First-principles data

DFT-PBE run on ordered Ta₀.₅Nb₀.₅C [P4/mmm] finished: softest optical mode frequency at q = 0 (negative if unstable) = 176.3 cm-1
DFT (LDA) run on NbIr₂Al [P4/mmm] finished: mean density of states in a window of roughly ±0.2 eV centred on EF = 0.454 states/eV per atom, ⟨vF⟩ = 6.757 10⁵ m/s
RPBE run on w-BN finished: calculated E_gap = 5.47 eV [observed: BN (hexagonal, P63/mmc): band gap = 5.8 eV (direct)]
DFT-PBEsol run on half-Heusler ScNiSb [F4̄3m] finished: Hill-averaged Poisson ratio = 0.239, polycrystalline longitudinal sound velocity = 5.579 km s⁻¹, transverse elastic wave velocity in the polycrystal = 3.268 km s⁻¹, θD^el = 409.1 K
DFT-PBE run on TiSiC2 [R3m], on the lattice of GeSiC2 finished: mean density of states in a window of roughly ±0.2 eV centred on EF = 0.243 states/eV per atom, ⟨vF⟩ = 2.011 10⁵ m/s
DFT-PBE run on Ti₂AlC MAX phase finished: mean density of states in a window of roughly ±0.2 eV centred on EF = 0.346 states/eV per atom
MACE-MPA-0 (machine-learned potential) run on nitratine (NaNO₃) [R3̄c], at 2.5 GPa finished: volume = 12.2 Å³ per atom [observed: NaNO3 (R-3c) at ambient pressure: volume = 12.48 Å³/atom (293 K, diffraction)]
DFT-PBEsol run on hexagonal ZnSe finished: cell parameter a = 3.975 Å, lattice parameter c = 6.532 Å, density = 5.363 g cm⁻³, mean distance to the closest neighbouring atom = 2.438 Å, minimum pair distance r_min around Zn sites = 2.438 Å [observed: a = 3.98, c = 6.53 Å (wurtzite), density = 5.266 g/cm³ (wurtzite)]